[SCAN] YCrO4 [I41/a], +1% biaxial strain in the (001) plane: D(E) averaged from about 0.4 eV below to about 0.4 eV above EF = 0.238 states/eV per atom, spin polarization near the Fermi level = 99.99 %, highest spin moment of any atom = 1.006 μB
[LDA] half-Heusler PtMgSb: mean atomic volume = 20.0 Å³ per atom
[PBE0] TiHfLaNaO₆ [F-43m]: calculated minimum direct band gap = 4.690 eV
[r2SCAN] ordered Ta₀.₅Nb₀.₅N [Imm2]: E_form = -1.30 eV per atom
[HSE06@PBE] Li₂AsPS₆ [Cm], +3% equibiaxial strain in (100): calculated bandgap = 2.56 eV
[SCAN] TaTlO₄ [Cmc2₁] (remark: doubtful: it includes the strain energy of another functional's geometry): E_form = -2.08 eV per atom
[PET-MAD-S 1.6+D3(BJ) (machine-learned potential)] ordered AlSe₀.₇₅S₀.₂₅ [P3m1]: lowest optical-branch frequency at the BZ center (negative for an imaginary mode) = 22.02 cm-1
[PBEsol] A15 Nb₃Ge [Pm-3n]: E_form = -0.35 eV per atom
[LDA] Ga3P2As [P3m1]: shear modulus (VRH average) = 52.66 GPa, modulus of elasticity (Hill average) = 130.7 GPa, stiffness matrix element C11 = 163.1 GPa, stiffness matrix element C12 = 49.47 GPa, stiffness matrix element C13 = 39.56 GPa
[HSE06] ordered ZnS₀.₂Te₀.₈ [R3m]: calculated bandgap = 1.46 eV
[GFN1-xTB (tight binding)] ordered Sn₀.₅Ge₀.₄Si₀.₁ [R3m]: incompressibility = 61 GPa
[PBEsol] Sn [Imma], -3% equibiaxial strain in (001): lattice parameter a = 5.493 Å, lattice constant b = 5.771 Å, length of lattice vector c = 3.235 Å, volumetric mass density = 7.691 g cm⁻³, average nearest-neighbor distance ⟨dNN⟩ = 2.922 Å, minimum distance from Sn to its nearest neighbors = 2.922 Å [measured: unstrained Sn (body-centred tetragonal, I41/amd): density 7.28 g/cm³]
[PBEsol] ordered SnS₁.₅Se₀.₅, 2D form (remark: doubtful): VBM depth below vacuum = 6.41 eV
[PBE] B2 TiRu [Pm-3m], -2.4% biaxial strain in the (001) plane: mean atomic volume = 14.1 Å³ per atom [measured: unstrained TiRu (Pm-3m): volume 14.47 Å³/atom (diffraction)]
[PW91] LuSbO₄ [P2₁2₁2] (remark: doubtful: it relaxed to a cell whose proportions differ from the given one's by over 8%): mean atomic volume = 12.8 Å³ per atom
[PBEsol] Ga₂In₄P₃Sb₂As [Cm]: lattice parameter a = 13.91 Å, lattice constant b = 4.219 Å, length of lattice vector c = 12.02 Å, volumetric mass density = 5.241 g cm⁻³, average nearest-neighbor distance ⟨dNN⟩ = 2.515 Å, conventional-cell β = 114.9 degrees